compound	space group	case	method	remark	result	lab value
NbP	P-6m2	-	GGA-PBEsol	-	density of states N(E) averaged over approximately E_F ± 0.2 eV 0.254 states/eV per atom	-
copper	-	at p = 10 GPa	rSCAN	-	density of states N(E) averaged over approximately E_F ± 0.2 eV 0.273 states/eV per atom; Fermi velocity averaged over the Fermi surface 11.73 10⁵ m/s	-
Mn1 Zn3	Pm-3m	-	GGA-PBEsol	not the ground state	density of states N(E) averaged over approximately E_F ± 0.2 eV 0.553 states/eV per atom; Fermi velocity averaged over the Fermi surface 4.769 10⁵ m/s; spin polarization around the Fermi energy -15.91 %; largest local spin magnetic moment μ_spin 2.629 Bohr magnetons; Hill-averaged Poisson ratio 0.257; aggregate compressional wave velocity V_P 4.782 km s⁻¹	Mn1 Zn3 (α): ordered moment 2.5 μB (for Mn, neutron diffraction)
potassium copper trichloride	Pm-3m	-	revPBE+D3(BJ)	-	density of states N(E) averaged over approximately E_F ± 0.2 eV 0.319 states/eV per atom	-
Ge2 Ni1 Pt3 Si2	Pm	under biaxial strain of +3% in the (100) plane	GGA-PBEsol	-	density of states N(E) averaged over approximately E_F ± 0.2 eV 0.368 states/eV per atom; strain energy 15.93 meV atom⁻¹; mean in-plane stress σ_∥ (positive = tensile) 5.153 GPa	-
W2Rh3Co3	Amm2	+3% uniaxial strain along [001]	AM05	-	density of states N(E) averaged over approximately E_F ± 0.2 eV 0.831 states/eV per atom; spin polarization around the Fermi energy -0.47 %; largest local spin magnetic moment μ_spin 0.281 Bohr magnetons	-
NbWO4	Cmmm	-0.8% uniaxial strain along [010]	GGA-PBE	-	density of states N(E) averaged over approximately E_F ± 0.2 eV 0.483 states/eV per atom	-
cadmium oxide	-	2D form	GGA-PBEsol	-	density of states N(E) averaged over approximately E_F ± 0.2 eV 0.083 states/eV per atom	-
Pb2 S1 Te1	Imma	same cell size and shape as In2TeS	GGA-PBEsol	-	density of states N(E) averaged over approximately E_F ± 0.2 eV 0.261 states/eV per atom	-
Mo1 N4 W2 Zr1	P3m1	-	r²SCAN	-	density of states N(E) averaged over approximately E_F ± 0.2 eV 0.351 states/eV per atom	-
Co2 Ta1 Ti1	P4/mmm	-	rSCAN	not the ground state	density of states N(E) averaged over approximately E_F ± 0.2 eV 0.813 states/eV per atom; Fermi velocity averaged over the Fermi surface 2.828 10⁵ m/s; spin polarization around the Fermi energy 77.78 %; largest local spin magnetic moment μ_spin 1.467 Bohr magnetons	-
NiAs-type chromium(II) selenide	-	strained +5.4% in shear between [1-100] and [0001]	LAK	not the ground state	density of states N(E) averaged over approximately E_F ± 0.2 eV 0.364 states/eV per atom; spin polarization around the Fermi energy 96.29 %; largest local spin magnetic moment μ_spin 3.788 Bohr magnetons	unstrained CrSe (P63/mmc): ordered moment 2.9 μB (powder, for Cr, in the basal plane, neutron diffraction)